Computed values

S4 Sc1 Ta1 [P2/m, no. 10], +0.8% equibiaxial strain in (100) | HISS+SOC | calculated minimum direct band gap 1.248 eV
C8H6BrN [P-1, no. 2] | SOGGA11 | calculated minimum direct band gap 3.679 eV
ordered W0.75Mo0.25O3 [I4mm, no. 107], uniaxial strain ε = +2.4% along [100] | GW (G₀W₀@r2SCAN) | calculated minimum direct band gap 1.012 eV | median optical transition energy E_med 5.005 eV
ordered ZnS0.25Se0.75 [Pmm2, no. 25] | GW (G₀W₀@PBE) | calculated minimum direct band gap 2.513 eV
Cs2CuAuI6 [I4/mmm] | CAM-B3LYP | calculated minimum direct band gap 3.902 eV
In2 O5 Pb3 Se1 [P4/mmm, no. 123], with the lattice vectors of Ba3In2O5Se | hybrid DFT (HSE06) | calculated minimum direct band gap 0.949 eV
ordered Rb0.5Na0.5TaO3 [Amm2, no. 38] | HSE06@PBE | calculated minimum direct band gap 4.132 eV
gamma-GaSe [R3m], +1.5% uniaxial strain along [11-20], other dimensions held | r2SCANh | calculated minimum direct band gap 1.809 eV; vs measured: unstrained GaSe (R3m): band gap = 2.0 eV